Simulation summary

[r2SCAN] Ba3SrFe2Se9 (barium strontium iron selenide) (space group P3m1, trigonal) (remark: not the ground state): lowest zone-center optical phonon frequency (negative if imaginary) = 20.12 cm^-1
[HSEsol] MnSbS2Br (space group C2/m), -3% biaxial strain in the (001) plane: theoretical band gap = 2.05 eV
[HSE06] AgCd2AlSe4 (silver cadmium aluminum selenide) (space group I-42m, tetragonal): mean atomic volume = 26.8 A^3/atom
[PBEsol] MgCd3Po4 (space group P-43m, cubic): bulk elastic modulus = 34 GPa
[SOGGA] In6AlAs6Bi (space group R3m, rhombohedral): ΔEf = -0.09 eV/atom
[PBEsol] Ti2FeIr2PdAl2 (space group P-4m2, tetragonal) (remark: without LO-TO splitting): highest Γ-point phonon frequency = 357 cm^-1
[rVV10] Zr2Sn2S7Se (space group P3m1, trigonal): bulk elastic modulus = 37 GPa
[LDA] V2FeNi3 intermetallic (space group P4/mmm, tetragonal), fixed Mn2FeNi3 cell: electronic density of states near the Fermi level (within about 0.2 eV) = 0.819 states/eV per atom, degree of spin polarisation around EF = 4.40 %, largest single-site spin moment (m_max) = 2.074 μ_B, MCA energy (positive for easy-axis anisotropy) = 0.025 meV/atom, K_MCA (> 0 for an easy axis) = 0.397 MJ/m³, M_orb for the most magnetic atomic species = 0.034 μ_B
[HSE06] Cd3Zn2Se5 (cadmium zinc selenide) (space group I-4m2, tetragonal): theoretical band gap = 1.80 eV [measured: Cd0.6Zn0.4Se (alloy, hexagonal wurtzite, P63mc): band gap 2.2 eV (film, 300 K, optical transmission)]
[HSE06] Pt3Se4 (platinum selenide) (space group C2/m, monoclinic): electronic density of states near the Fermi level (within about 0.2 eV) = 0.283 states/eV per atom
[HISS] NbCoNi intermetallic (space group Cmcm, orthorhombic): lowest zone-center optical phonon frequency (negative if imaginary) = 129.7 cm^-1
[PBEsol] TaWIr3Co3 intermetallic (space group Amm2, orthorhombic), under 20 GPa: total magnetic moment per atom = 0.00 Bohr magnetons per atom